Simulation summary

[HSE06] Li3AgS2 [Ibam, no. 72]: volume per atom = 17 A^3/atom
[r²SCAN] Pd2Ga [Pnma, no. 62]: volume per atom = 15 A^3/atom; vs measured: volume = 14.43 Å³/atom (295 K, diffraction)
[r2SCAN+rVV10] Pr2Rh3Ir3B4 [P6/mmm, no. 191]: volume per atom = 14 A^3/atom
[r2SCAN+rVV10] KCrTe3 [Cmcm, no. 63]: volume per atom = 31 A^3/atom
[PBEsol] Ca3Pt2AuAs3 [P-6m2, no. 187]: volume per atom = 21 A^3/atom
[r²SCAN] Sr3IrN3 [P63/m, no. 176]: volume per atom = 19 A^3/atom
[r²SCAN] SnNbSe2 [P-6m2]: volume per atom = 24 A^3/atom
[PBEsol] Pd3HgPbS2 [R-3m]: volume per atom = 19 A^3/atom
[r²SCAN] PdPtZn6 [P4/mmm]: volume per atom = 14 A^3/atom
[r²SCAN] KHoTi2O6 [Pmn21, no. 31]: volume per atom = 11 A^3/atom
[r²SCAN] Lu3NiZn3Ge2 [P-62m, no. 189]: volume per atom = 18 A^3/atom
[PBEsol] K3RhAs [P4/nmm, no. 129]: volume per atom = 41 A^3/atom
[r²SCAN] CaPdF4 [I41/a, no. 88]: volume per atom = 13 A^3/atom
[r²SCAN] Cu3Al [Pmmn, no. 59]: volume per atom = 12 A^3/atom
[r²SCAN] Ti2NbIn [P4/mmm]: volume per atom = 18 A^3/atom
[optB86b-vdW] Tl5BiO4 [C2/m, no. 12]: volume per atom = 21 A^3/atom